DFT results

| formula | symmetry | system | theory | average volume per atom [Å³ per atom] | measured |
|---|---|---|---|---|---|
| MoP | Pnma | - | DFT-PBE | 14.6 | MoP (P-6m2): volume = 14.35 Å³/atom (diffraction) |
| Na4RhO4 | I4/m | - | MACE-MPA-0 (machine-learned potential) | 13.7 | - |
| Sr3Ca3Au2ZnHg | Amm2 | - | DFT-PBEsol | 30.0 | - |
| zinc-blende InSb | F-43m | - | revTPSS | 35.1 | volume = 34.12 Å³/atom (diffraction) |
| Hf | Ibam | - | DFT-PBEsol | 21.8 | Hf (P63/mmc): volume = 22.35 Å³/atom (diffraction) |
| SrCaZrTiO6 | P-42c | - | PET-OMAD-S (machine-learned potential) | 12.3 | - |
| AsI3 | R-3 | - | rev-vdW-DF2 | 36.8 | volume = 40.19 Å³/atom (diffraction) |
| Ba2SrZr2SnO9 | P3m1 | +2% isotropic strain within the (0001) plane | rigid-ion Morse (force field) | 14.7 | - |